Computed values

Within PBE, MgPt3N3F3 (space group Pm) (-1% biaxial strain in the (001) plane) is found to have a D(E) averaged from about 0.2 eV below to about 0.2 eV above E_F of 0.329 states/eV per atom, an energy difference ΔE with respect to the unstrained lattice of 3.365 meV atom⁻¹ and an average in-plane stress (tensile positive) of -3.514 GPa.

ZB InP (under uniaxial strain of -1% in the [110] direction) was studied in PBEsol (remark: without LO-TO splitting), where its highest phonon wavenumber at q = 0 (without LO–TO splitting) equals 298 cm^-1. In experiments on unstrained InP (zinc blende (B3), F-43m), the highest zone-centre phonon is 306.9 cm⁻¹ (confocal micro-Raman).

Pt3SSe5 (space group P3m1) was studied in r2SCAN (remark: doubtful: it includes the strain energy of another functional's geometry), where its ΔH_f equals -0.42 eV/atom.

Within r2SCAN+D3(BJ), TaWMoS6 (space group P3m1) is found to have an a-axis lattice constant of 3.222 angstrom, a lattice parameter c of 18.30 angstrom, a ρ of 6.590 g/cm3, an average distance from each atom to its closest neighbor of 2.423 angstrom, a minimum first-shell coordination distance d_min of W of 2.414 angstrom and a longest W–X distance (X = first-shell neighbor) of 2.416 angstrom.